Crystal, Space group, System, measured, Method, Remark, Cell volume per atom [Å³/atom]
Co₇Fe₃, "Amm2, #38", "(001) biaxial strain, ε = -2%", -, EAM (force field), -, 11
LuAg2MnO4, C2/m, -, -, GGA-PBE, -, 14
BiNaO₂, "C2/c, #15", uniaxial [001] strain of +0.75%, unstrained BiNaO2 (C2/c): volume 15.60 Å³/atom (diffraction), PBE+D4, -, 15
zinc-blende gallium antimonide, "F4̄3m, #216", "(001) biaxial strain, ε = +1.5%", -, vdW-DF2, -, 34
AuFeV₂, "P4/mmm, #123", at 4 gigapascals, -, GGA-PBEsol, -, 13
In₂Ag₉Au, "Cmmm, #65", -, -, r²SCAN, -, 18
ordered Sn₀.₂₅Si₀.₇₅C, "P4̄3m, #215", uniaxial [111] strain of +1.6%, -, DFT-LDA, -, 11
Zn2SSe, P-4m2, -, -, r2SCAN+D3(BJ)-ATM, -, 21
Pt2Si, I4/mmm, -, volume 15.49 Å³/atom (diffraction), CHGNet 0.3.0 (machine-learned potential), doubtful, 16
SnGeSi, "Pmm2, #25", uniaxial [001] strain of -1.5%, -, SCAN, -, 25
LuH3O3, P63, -, -, SevenNet-0 (machine-learned potential), doubtful, 8
NbWO5, I4mm, at 2 GPa, -, GGA-PBE, -, 18
MgZnSn2O6, R3, +1.5% biaxial strain in the (0001) plane, -, GGA-PBEsol, -, 12
FePdCo₂, "P2₁/m, #11", "(001) biaxial strain, ε = -0.75%", -, GGA-PBEsol, -, 12
D023 zirconium trialuminide, -, -, volume 17.34 Å³/atom (diffraction), PET-OMAD-S (machine-learned potential), -, 17
Zr₂SiGeO₈, "Pmmm, #47", "(010) biaxial strain, ε = -1.5%", -, rigid-ion Morse (force field), -, 11
ZnHg₂Pd, "Pmm2, #25", "(001) biaxial strain, ε = -3%", -, PET-OMat-S (machine-learned potential), -, 19
In4Al2P3Sb3, P3m1, +2.25% uniaxial strain along [0001], -, MACE-MPA-0 (machine-learned potential), -, 29
AlRuTaTi, "Pmmm, #47", -, -, PET-OMat-S (machine-learned potential), -, 16
Hf₂LaKSe₆, "P4/mmm, #123", -, -, PET-OMat-S (machine-learned potential), -, 28
Nb4SiCN2, C2/m, +4.5% biaxial strain in the (001) plane, -, GGA-PBE, -, 14
HfZrTi2Si4, Pm, +1% biaxial strain in the (010) plane, -, GGA-PBEsol, -, 16
Zn₃SeTe₂, "I4̄m2, #119", -, -, GGA-PBEsol, -, 26
ordered Ge₀.₅Si₀.₅C, "P3m1, #156", -, -, PET-MAD-S 1.6 (machine-learned potential), -, 11
CoIrSi₂, "Pmn2₁, #31", -, -, r²SCAN, -, 13
ordered Zr₀.₅Ti₀.₅Si₂, "Amm2, #38", "(001) biaxial strain, ε = -0.5%", -, GGA-PBE, -, 15
ordered W₀.₁₂₅Mo₀.₈₇₅N, "P3m1, #156", "(0001) biaxial strain, ε = -4.5%", -, PET-OMAD-S (machine-learned potential), -, 9
MgCd₂S₃, "P3m1, #156", "(0001) biaxial strain, ε = +1.2%", -, PET-OMat-S (machine-learned potential), -, 25
WMoS4, P-6m2, +1.5% biaxial strain in the (0001) plane, -, PBE+D3(BJ), -, 18
ordered Ge₁.₅Si₁.₅N₄, "Imm2, #44", uniaxial [100] strain of +1.5%, -, PET-OMAD-S (machine-learned potential), -, 9
Ti2V2Si3Ge, Pm, +1.2% uniaxial strain along [100], -, r²SCAN, -, 14
Mg2CdZnS4, P4mm, -, -, PBE+D2, -, 18